Computed values

DFT (PBEsol) predicts that CoPd5 [Cmmm] (up-up-down spin configuration) has a highest spin magnetic moment among all atomic sites of 2.108 Bohr magnetons, a density of states within about 0.4 eV of the Fermi energy of 1.526 states/eV per atom and a spin polarization ratio near the Fermi energy of -14.74 %. HSE06 hybrid DFT predicts that Ni2CoSn [F-43m] has a highest spin magnetic moment among all atomic sites of 1.948 Bohr magnetons. HSE06 hybrid DFT predicts that HfVO4 [C2/m] ((001) plane strained biaxially by +1.6%) has a highest spin magnetic moment among all atomic sites of 1.016 Bohr magnetons, an E(ε) − E(0) of 6.032 meV atom⁻¹ and an avg. in-plane stress (+ = tension) of 4.852 GPa. TM gives Mg2Pt9Ir [P4/mmm] (remark: doubtful) a highest spin magnetic moment among all atomic sites of 0.001 Bohr magnetons. HSE06 hybrid DFT predicts that CrNi2Te4 [C2/m] (remark: doubtful) has a highest spin magnetic moment among all atomic sites of 3.108 Bohr magnetons. HSE06 hybrid DFT gives Sr2RuFeO6 [C2/m] a highest spin magnetic moment among all atomic sites of 4.053 Bohr magnetons. In experiments on MnBr2 (trigonal, P-3m1), the ordered moment is 5 μB (for Mn, 1.35 K). DFT-LDA gives manganese(II) bromide [P4/nbm] a highest spin magnetic moment among all atomic sites of 4.727 Bohr magnetons. HSE06 hybrid DFT gives TiRhCoGe [R3m] ((0001) biaxial strain, ε_∥ = +1.6%, ε_⊥ = 0) a highest spin magnetic moment among all atomic sites of 1.793 Bohr magnetons. DFT (PBEsol) gives scheelite gadolinium niobate a highest spin magnetic moment among all atomic sites of 6.784 Bohr magnetons. HSE06 hybrid DFT gives CrHgO2 [R-3m] (up-down-up-down spin configuration) a highest spin magnetic moment among all atomic sites of 2.421 Bohr magnetons. r2SCAN+D3(BJ) predicts that RuGaF6 [R-3] has a highest spin magnetic moment among all atomic sites of 0.733 Bohr magnetons. HISS predicts that LaNd2SnO [P4/mmm] ((001) plane strained biaxially by -2%) (remark: doubtful: the cells may be in different spin or electronic states, so their differences needn't come from the stated change) has a highest spin magnetic moment among all atomic sites of 2.991 Bohr magnetons. In experiments on Sr2CrSbO6 (P-1), the ordered moment is 2.368 μB (for Cr, 2 K, neutron powder diffraction). AM05+U gives monoclinic double perovskite Sr2CrSbO6 [C2/m] (up-up-down spin configuration) a highest spin magnetic moment among all atomic sites of 2.890 Bohr magnetons and an energy relative to the ferromagnetically initialized state of 3.551 meV per Cr atom. DFT (PBEsol) gives KTlMnSnI6 [R3] (fixed TlAgMnSnI6 cell) a highest spin magnetic moment among all atomic sites of 4.126 Bohr magnetons. HSEsol gives inverse Heusler Mn2CoAl [F-43m] (+1.8% shear, axes [110] and [001]) (remark: doubtful) a highest spin magnetic moment among all atomic sites of 3.687 Bohr magnetons. HSE06 hybrid DFT predicts that RuAuF6 [P-31c] has a highest spin magnetic moment among all atomic sites of 1.845 Bohr magnetons. Measurements on CuCrO2 (R-3m) find an ordered moment of 2.8 μB (single crystal, for Cr, 5 K, neutron diffraction). r2SCAN meta-GGA predicts that CuCrO2 [P63/mmc] (spins up-up-down-down) has a highest spin magnetic moment among all atomic sites of 2.751 Bohr magnetons and an energy relative to the ferromagnetically initialized state of -0.128 meV per Cr atom. LDA+U predicts that monoclinic FeNbO4 [P2/c] (-1% biaxial strain in the (001) plane) has a highest spin magnetic moment among all atomic sites of 4.199 Bohr magnetons. AM05 gives Li14Mn2O9 [P-3] a highest spin magnetic moment among all atomic sites of 4.112 Bohr magnetons. rev-vdW-DF2 gives FeTeCl7 [P1] (external pressure of 8 GPa) a highest spin magnetic moment among all atomic sites of 3.598 Bohr magnetons. r2SCAN meta-GGA predicts that Na2HgMnCl6 [R3] ((0001)-layered antiferromagnetic order) has a highest spin magnetic moment among all atomic sites of 4.506 Bohr magnetons and a ΔE vs. FM start of -7.43 meV per Mn atom. TM gives BeMnO2 [I-42d] (fixed BeCdO2 cell) a highest spin magnetic moment among all atomic sites of 4.438 Bohr magnetons. DFT (PBEsol) gives CrAl [Fd-3m] ((110) plane strained biaxially by +1.5%) a highest spin magnetic moment among all atomic sites of 1.462 Bohr magnetons, a MAE per atom (> 0 for easy axis) of -0.002 meV atom⁻¹, a magnetocrystalline anisotropy constant K (K > 0 for an easy axis) of -0.021 MJ/m³, an orbital moment m_orb of the most strongly magnetic element of -0.005 Bohr magnetons and an E(ε) − E(0) of 4.400 meV atom⁻¹. OFR2 gives Ag2MnGeS4 [I-4] (up-up-down spin configuration) a highest spin magnetic moment among all atomic sites of 4.163 Bohr magnetons and an energy relative to the solution from a ferromagnetic initial guess of -12.32 meV per Mn atom.